Simulation summary

1. monoclinic MgSn4Se5 (space group C2/m, monoclinic): DFT (PBEsol) N(E) within ~0.4 eV of EF 0.079 states/eV per atom
2. orthorhombic CaPdO3 (space group Cmcm, orthorhombic), neutral calcium monovacancy, 30 atoms/cell: HSE06 hybrid DFT (remark: doubtful: the moment doesn't fit the electron count, so bands are partly filled on this k-mesh) calculated maximum bandgap in the neighbourhood of the Fermi energy 0.912 eV, calculated E_gap (HOMO-LUMO) 0.000 eV, total spin moment per cell 1 μ_B, maximum spin magnetic moment on a single atom 0.417 μ_B
3. Sr3Ga4 (space group Immm): DFT (PBEsol) θD from elastic constants 243.5 K
4. tetragonal Ti4O5 (space group I4/m, tetragonal), substitutional antimony on the titanium site, substituted fraction x = 1/16: SG4 (remark: doubtful: it includes the strain energy of another functional's geometry) energy of substitution 6.22 eV
5. La3Al3Si (space group Imm2), (010) surface, 4.4 Å film: r2SCAN meta-GGA vacuum work function 3.11 eV
6. monoclinic Ag2AlTe3 (space group Cc, monoclinic), substitutional antimony on the tellurium site (site 3 of 3), substituted fraction x = 1/18: r2SCAN meta-GGA (remark: doubtful: the cells may differ in a second way, such as a distortion that only some of them made, so their differences needn't come from the stated change) average of the 4 shortest interatomic distances from the doping site 2.771 angstrom, change in cell volume per atom -4.078 %
7. rhombohedral Sc2Au4ZnGa(10-10) slab (space group R-3m, rhombohedral), film thickness 6.6 Å: HSE06 hybrid DFT N(E) within ~0.2 eV of EF 0.404 states/eV per atom
8. RbTeS2 (space group P1): MGGAC (remark: doubtful) reciprocal of the direction-averaged inverse hole effective mass 1.106 m_0
9. Sr3Au2 (space group R-3), Ga substituting for Au, 1 in 12: HSE06 hybrid DFT N(E) within ~0.4 eV of EF 0.602 states/eV per atom
10. In2PbF4, neutral lead monovacancy in a sheet, 28 atoms/cell: r2SCAN+rVV10 (remark: doubtful) total spin moment per cell 2 μ_B, maximum spin magnetic moment on a single atom 0.165 μ_B
11. rhombohedral CrTiSiN(11-20) slab (space group R3m, rhombohedral), film thickness 7.2 Å: DFT (PBEsol) (remark: doubtful) vacuum work function 3.75 eV
12. cubic RbKHgTe (space group F-43m, cubic), substitutional strontium on the potassium site, substituted fraction x = 1/8: DFT (PBEsol) (remark: doubtful) energy of substitution -0.10 eV
13. orthorhombic V3B4(010) slab (space group Immm, orthorhombic), film thickness 6.0 Å: DFT (PBEsol) N(E) within ~0.2 eV of EF 0.720 states/eV per atom, near-EF spin polarization -5.71 %, maximum spin magnetic moment on a single atom 0.621 μ_B
14. orthorhombic Fe3Al2(010) slab (space group Fdd2, orthorhombic), film thickness 12.3 Å: HISS (remark: doubtful: the cells may differ in a second way, such as a distortion that only some of them made, so their differences needn't come from the stated change) vacuum work function 4.41 eV
15. BeAg2SiTeSe3 (space group P1): HLE17 (remark: doubtful) reciprocal of the direction-averaged inverse hole effective mass 1.075 m_0
16. rhombohedral In4Al3PAs6 (space group R3m, rhombohedral): PBEsol+D3(BJ) calculated maximum bandgap in the neighbourhood of the Fermi energy 0.351 eV, calculated E_gap (HOMO-LUMO) 0.351 eV
17. CsCuCdSeS (space group C2/m): r2SCAN meta-GGA ρ 4.845 g/cm³, mean nearest-neighbour (NN) spacing 2.561 angstrom, cell parameter a 14.55 angstrom, b-axis lattice constant 6.662 angstrom, lattice constant c 5.938 angstrom, conventional unit cell angle β 90.06 degrees
18. monoclinic ordered In0.375Ga0.125Al0.5As (space group Pm, monoclinic): HSE06 hybrid DFT cell parameter a 8.252 angstrom, b-axis lattice constant 4.126 angstrom, lattice constant c 12.38 angstrom, conventional unit cell angle β 109.4 degrees
19. orthorhombic Fe3B4 (space group Immm, orthorhombic), substitutional carbon on the boron site (9-fold site), substituted fraction x = 1/20: r2SCAN meta-GGA energy of substitution 1.89 eV
20. tetragonal Pd9Ni2Te (space group P4/mmm, tetragonal): DFT-LDA N(E) within ~0.4 eV of EF 1.401 states/eV per atom, near-EF spin polarization -23.49 %, maximum spin magnetic moment on a single atom 0.602 μ_B
21. triclinic Pd4Au2Ag (space group P1, triclinic), neutral gold monovacancy (next to 2 Ag, 2 Au and 8 Pd), 28 atoms/cell: HSE06 hybrid DFT N(E) within ~0.4 eV of EF 0.690 states/eV per atom
22. Cd5Se3Te2 (space group I-4m2): HSE06 hybrid DFT calculated band gap 1.30 eV; vs lab value: CdSe0.6Te0.4 (hexagonal, P63mc): band gap 1.55 eV (film, optical absorption)
23. tetragonal Ba8Sb3AsH4 (space group I4mm, tetragonal): r2SCAN meta-GGA reciprocal of the direction-averaged inverse hole effective mass 0.392 m_0, formation energy referenced to the P4/nmm phases of Ba2SbH and Ba2AsH 5.870 meV atom⁻¹
24. trigonal Cd2HgSe2Te(11-20) slab (space group P3m1, trigonal), film thickness 4.4 Å: r2SCAN meta-GGA surface energy γ 0.22 J/m²